First-principles data

r2SCAN+D4 run on vulcanite copper(II) telluride finished: a = 3.241 angstrom, cell parameter along the b axis = 3.976 angstrom, lattice constant c = 7.089 angstrom [experiment: a = 3.154, b = 4.093, c = 6.962 Å (vulcanite, orthorhombic Pmmn, on the paper's own axes)]
BLYP run on fluorite CdF2 (Fm-3m) finished: maximum Gamma-point phonon wavenumber with the LO-TO correction = 351 cm^-1, ω_LO(Γ) = 351 cm^-1 [experiment: zone-centre LO phonon 381 cm⁻¹ (fluorite, far-IR reflectance)]
rev-vdW-DF2 run on rock-salt BaS (Fm-3m) finished: a = 6.376 angstrom [experiment: a = 6.386 Å (rock salt)]
PBE run on 1T-titanium diselenide (remark: without LO-TO splitting) finished: highest Γ-point phonon frequency = 287 cm^-1